Computed values

Crystal  Symmetry  System  Method  Remark  Calculated band-gap energy [eV]  expt.
LiScSeTe  R3m  -  DFT-HSE06  -  1.3  -
GaSeBr  P2$_1$/m  in the GaSeCl lattice  HSE06+D3  -  2.8  -
CaZnGa  P6$_3$/mmc  -  HSEsol  -  0.0  -
Sr$_2$V$_2$O$_7$  C2/m  -  LAK  -  3.8  Sr2V2O7 (P-1): band gap = 2.97 eV (powder, UV-visible absorption edge)
LaNiPdAs$_2$  F222  -  DFT-HSE06  -  0.0  -
MgBi$_2$HfO$_6$  R3  shear strain of +3% between the [11$\bar{2}$0] and [0001] directions  DD-RSH-CAM  doubtful: the k-points may have missed a band edge, or a crossing of bands  5.2  -
Hg$_2$Zn$_3$S$_2$Se$_3$  R3m  in the Cd$_2$Zn$_3$S$_2$Se$_3$ lattice  DFT-HSE06  -  0.9  -
Ta2WCN2  Pm  -  r2SCAN+SOC  -  0.0  -
1T-PtS$_2$  P$\bar{3}$m1  external pressure of 3 GPa  r2SCAN+D3(BJ)  -  0.2  PtS2 (P-3m1) at ambient pressure: band gap = 0.95 eV (layer-type structure)
Sr$_2$Mg$_3$O$_5$  Immm  -  DFT-HSE06  -  3.3  -
ordered Cs$_{0.5}$Rb$_{0.5}$Te  Pmc2$_1$  +1% (001) biaxial strain  GLLB-SC  -  2.2  -
delafossite AgInO$_2$  R$\bar{3}$m  -2% [11$\bar{2}$0] uniaxial strain  DFT-HSE06  -  1.6  unstrained AgInO2 (α, delafossite, R-3m): band gap = 1.9 eV
CaYAg$_2$Ge$_2$  P$\bar{3}$m1  -  DFT-HSE06  -  0.0  -
ZnCd3O4  Pmmm  -  DFT-HSE06  -  0.9  ZnCd3O4 (alloy, Fm-3m): optical gap = 2.8 eV
In2AlGaTe4  C2  -  sX-LDA  -  0.0  -
Ba$_2$SnF$_8$  C2/m  -  RS-DDH  -  9.5  -
Mg$_2$PbSiSb$_4$  I$\bar{4}$  +1.6% (001) biaxial strain  vdW-DF2  -  0.0  -
Ga$_3$PAsN  Imm2  -  HSEsol  -  0.6  -
AlInGaBSb$_2$As$_2$  Pm  -  DFT-PBEsol  -  0.0  -
BaMgPt$_2$Al  I$\bar{4}$m2  -  DFT-PBEsol  -  0.0  -
MgCaGe$_2$P$_4$  I$\bar{4}$  -  optPBE-vdW  -  0.9  -
TiIrPdCu  F$\bar{4}$3m  -  HSE12s  -  0.0  -
double perovskite Ba$_2$HoSbO$_6$  -  -  OFR2  not the ground state; doubtful: the run may have ended in a false, metastable or unconverged electronic or spin state  0.0  -
CdSnSiO5  C2/c  -0.8% uniaxial strain along [001]  HSEsol  -  4.1  -
HfGeN$_2$O  I4mm  in the HfZrN$_2$O lattice  MS2  -  0.0  -
scheelite LuNbO$_4$  I4$_1$/a  -  BEEF-vdW  -  3.8  -
GaTaO$_4$  Cmmm  -  DD-RSH-CAM  -  4.6  GaTaO4 (P2/c): band gap = 4.61 eV (powder, diffuse reflectance)
KBaOH  P4/nmm  -  sX-LDA  -  1.5  -
Ge$_7$C  Pm  -  DFT-HSE06  -  0.0  -
BaPbCdO$_2$Br$_2$  Cm  -  DFT-HSE06  -  3.8  -
LuRu  Pm$\bar{3}$m  -  HSEsol+SOC  -  0.0  -
SrCaO2  P4/mmm  at 4 GPa  DFT-HSE06  -  4.9  -